Calculated properties

Ag2ZrF8 [C2/m] by r²SCAN -> calculated bandgap 1.01 eV
BaHgSe2 [Pnma] by r2SCAN+rVV10 -> volume 30.4 Å^3/atom [measured: BaHgSe2 (Pmc21): volume = 30.76 Å³/atom (153 K, diffraction)]
BaF6OSc2 [Pm] by r²SCAN -> net spin moment 0.00 μ_B/atom
EuLi2Nb2O7 [I4/mmm] by r²SCAN -> enthalpy of formation -2.92 eV/atom
Fe5Co4Si3 [P-3m1] by r²SCAN -> volume 10.8 Å^3/atom
LuAgSb2 [P4/nmm] by r²SCAN -> enthalpy of formation -0.57 eV/atom
Ge2SSe [Pmc21] by HSEsol -> calculated bandgap 1.34 eV [measured: Ge2SSe (alloy, Pnma): band gap = 1.28 eV (optical absorption)]
MoSi2-type Al2Fe by r²SCAN -> enthalpy of formation -0.26 eV/atom [measured: Al2Fe (P-1): formation enthalpy = -0.2814 eV/atom (298 K)]